{"compound": "beta-Zr2N2S", "system": "+0.75% shear deformation between [1-100] and [11-20]", "method": "HSE06@PBE", "computed Eg [eV]": 1.6, "observed": "Zr2N2S (P63/mmc): optical gap 2.9 eV (film, nanostructure, 99 nm, ellipsometry)"}
{"compound": "SrFCl", "space_group": "#129", "method": "SevenNet-l3i5 (machine-learned potential)", "Voigt–Reuss–Hill shear modulus [GPa]": 22.38, "E_Hill [GPa]": 58.06, "c11 [GPa]": 83.98, "c12 [GPa]": 24.66, "c13 [GPa]": 36.72, "c33 [GPa]": 65.47, "observed": "C11 93.8 GPa (ultrasonic and Brillouin scattering), C12 29.6 GPa (ultrasonic and Brillouin scattering), C33 76.8 GPa (ultrasonic and Brillouin scattering)"}
{"compound": "Pt3PdGeSi3", "space_group": "#6", "system": "+3% biaxial (100) strain at constant perpendicular cell length", "method": "vdW-DF2", "density of states within about 0.2 eV of the Fermi energy [states/eV per atom]": 0.359, "ΔE vs. the undeformed cell [meV atom⁻¹]": 20.60, "direction-averaged in-plane stress σip (positive for tension) [GPa]": 5.436}
{"compound": "Zr2VRu3Si3", "space_group": "#38", "system": "-4.5% [100] uniaxial strain", "method": "PBEsol", "average volume per atom [A^3/atom]": 15}
{"compound": "ordered InP0.5As0.5", "space_group": "#115", "system": "(001) biaxial strain, ε = -3%", "method": "PBE", "average volume per atom [A^3/atom]": 27}
{"compound": "In2AlAs3", "space_group": "#119", "method": "PW91", "computed Eg [eV]": 0.3}
{"compound": "SnSi2Ge3", "space_group": "#44", "method": "LDA", "remark": "doubtful: the gap is so narrow that the bands may be inverted", "harmonic mean of the directional hole effective masses [m_0]": 0.114}
{"compound": "In2Al2PBi3", "space_group": "#25", "method": "revPBE", "computed Eg [eV]": 0.0}
{"compound": "HfSSe", "space_group": "#10", "system": "(100) biaxial strain, ε = +2.25%", "method": "PET-OMat-S+D3(BJ) (machine-learned potential)", "softest optical mode frequency at q = 0 (negative if unstable) [cm-1]": 56.53}
{"compound": "Ga5InN6", "space_group": "#146", "method": "MACE-MPA-0+D3(BJ) (machine-learned potential)", "E_form [eV/atom]": -0.5}
{"compound": "2H-CuInO2", "space_group": "P63/mmc", "method": "LDA", "c33 [GPa]": 371.3, "c44 [GPa]": 18.14, "ν_VRH": 0.379, "polycrystalline longitudinal sound velocity [km/s]": 5.495, "S-wave velocity of the polycrystalline material [km/s]": 2.425, "Debye temperature derived from elastic moduli [K]": 344.1}
{"compound": "ZnGePAs", "space_group": "P3m1", "method": "PBEsol", "softest optical mode frequency at q = 0 (negative if unstable) [cm-1]": 58.08}